Pb$_3$Sn$_2$SSe$_4$(11$\bar{2}$0) (space group R3m, #160), t$_{film}$ = 4.2 Å
functional: DFT-PBEsol
theoretical smallest direct gap: 1.297 eV

PbGeS$_3$ (space group P2$_1$/c, #14)
functional: DFT (LDA)
theoretical smallest direct gap: 1.689 eV
experiment: band gap 2.57 eV (monoclinic)

CdO (space group Fm-3m), (001) surface, 18.8 Å film
functional: r²SCAN+D3(BJ)
theoretical smallest direct gap: 1.507 eV
experiment: CdO (Fm-3m): smallest direct gap 2.26 eV (polycrystal, optical, degenerate n-type, annealed at 900 C, Burstein-shifted, photocurrent spectroscopy)

hexagonal delafossite ScCuO$_2$(11$\bar{2}$0), t$_{film}$ = 6.4 Å
functional: DFT-PBE
theoretical smallest direct gap: 2.208 eV
experiment: bulk ScCuO2 (3-layer polytype, R-3m): optical gap 3.88 eV (powder, UV-vis absorption spectra)

chalcopyrite AgInS$_2$(110), t$_{film}$ = 6.2 Å
functional: DFT-PBEsol
theoretical smallest direct gap: 1.506 eV
experiment: bulk AgInS2 (chalcopyrite, I-42d): band gap 1.9 eV (298 K, low-temperature form)

α-Li$_3$N(10$\bar{1}$0), t$_{film}$ = 9.4 Å
functional: DFT-PBEsol
theoretical smallest direct gap: 1.142 eV

alpha-MgH$_2$
functional: DFT-HSE06
theoretical smallest direct gap: 5.780 eV

Al5P3As2 (space group R3m), (11-20) surface, 7.9 Å film
functional: DFT-HSE06
theoretical smallest direct gap: 2.186 eV

Mg$_3$Zn$_2$CdO$_6$ (space group P31m, #157)
functional: HSEsol
theoretical smallest direct gap: 2.882 eV

B1 RbCl(001), t$_{film}$ = 16.4 Å
functional: DFT (LDA)
theoretical smallest direct gap: 4.570 eV
experiment: bulk RbCl (rocksalt, Fm-3m): band gap 8.2 eV (80 K, direct, Γ15(3/2)-Γ1 interband threshold, optical absorption)

xenotime YPO$_4$(110) (space group I4$_1$/amd, #141), t$_{film}$ = 12.2 Å
functional: PBE0
theoretical smallest direct gap: 7.228 eV
experiment: bulk YPO4 (I41/amd): optical gap 8.55 eV (powder, 7 K, exciton peak in VUV luminescence excitation spectrum)

PbSiGe2 (space group R3m), (11-20) surface, 4.2 Å film
functional: DFT-PBE
theoretical smallest direct gap: 0.649 eV

Sn3S2Se4 (space group Cm)
functional: HSE06@PBE
theoretical smallest direct gap: 1.504 eV

ordered Ga$_{1.5}$Al$_{1.5}$As$_{1.5}$Sb$_{0.5}$Bi(010) (space group Cm, #8), t$_{film}$ = 19.2 Å
functional: DFT (LDA)
theoretical smallest direct gap: 0.409 eV

wurtzite CdTe (space group P63mc), (10-10) surface, 4.0 Å film
functional: r²SCAN+D4
theoretical smallest direct gap: 2.143 eV
experiment: CdTe (P63mc): band gap 1.47 eV (film, UV-Vis absorption)

K4PtPd (space group R-3m)
functional: vdW-DF
theoretical smallest direct gap: 1.013 eV

Al6As3SbP2 (space group Cm), (010) surface, 18.1 Å film
functional: MS2
theoretical smallest direct gap: 1.379 eV

Al2NP (space group R3m), (11-20) surface, 3.5 Å film
functional: DFT-HSE06
theoretical smallest direct gap: 3.722 eV

GeSiN$_2$O(100) (space group P2$_1$, #4), t$_{film}$ = 9.6 Å
functional: HSEsol
theoretical smallest direct gap: 4.496 eV

ZnBi2Te4 (space group R-3m), sheet, 2 layers
functional: rev-vdW-DF2
theoretical smallest direct gap: 0.531 eV

ZnS, (10$\bar{1}$0)-oriented film, thickness ~10 Å, Te replacing the outermost S atoms
functional: DFT-HSE06
theoretical smallest direct gap: 1.772 eV

thortveitite-type Y$_2$Si$_2$O$_7$(110), t$_{film}$ = 10.8 Å
functional: HSE06@PBE
theoretical smallest direct gap: 5.861 eV

MgCd2SeTe2 (space group Cm), (010) surface, 6.7 Å film
functional: DFT-PBE
theoretical smallest direct gap: 1.841 eV

Sc$_3$C$_2$F(11$\bar{2}$0) (space group P$\bar{3}$m1, #164), t$_{film}$ = 6.6 Å
functional: DFT-PBEsol
theoretical smallest direct gap: 0.766 eV

wurtzite InAs(10$\bar{1}$0) (space group P6$_3$mc, #186), t$_{film}$ = 7.4 Å
functional: r²SCAN+rVV10
theoretical smallest direct gap: 1.097 eV
experiment: InAs (wurtzite, P63mc): band gap 0.44 eV (nanostructure, 300 K, polarized photocurrent spectroscopy)

InGaAlAs$_3$(010) (space group Imm2, #44), t$_{film}$ = 6.2 Å
functional: DFT-PBE
theoretical smallest direct gap: 0.854 eV

1T-SnSe$_2$, 2D sheet, 4-layer slab
functional: MS2
theoretical smallest direct gap: 1.146 eV
experiment: bulk SnSe2 (CdI2 type (C6), P-3m1): smallest direct gap 1.62 eV (direct transition, optical absorption)

ordered In$_{0.5}$Al$_{0.5}$Sb(11$\bar{2}$0) (space group P3m1, #156), t$_{film}$ = 8.9 Å
functional: PBE0@PBE
theoretical smallest direct gap: 2.497 eV

InGa$_5$Te$_6$ (space group Cm, #8), 2D sheet, 1-layer slab
functional: PBE+D3(BJ)
theoretical smallest direct gap: 1.377 eV

alpha-quartz SiO2 (space group P3221)
functional: DFT-PBEsol
theoretical smallest direct gap: 6.030 eV
experiment: SiO2 (P42/mnm): optical gap 8.75 eV (single crystal, 290 K, optical absorption threshold)

β-GaSe (space group P63/mmc), sheet, 2 layers
functional: DFT-HSE06
theoretical smallest direct gap: 2.422 eV
experiment: bulk GaSe (P63/mmc): smallest direct gap 1.97 eV (powder, diffuse reflectance)

ordered W$_{0.5}$Mo$_{0.5}$Se$_{1.75}$Te$_{0.25}$ (space group Pm, #6), 2D sheet, 2-layer slab
functional: HSEsol
theoretical smallest direct gap: 1.803 eV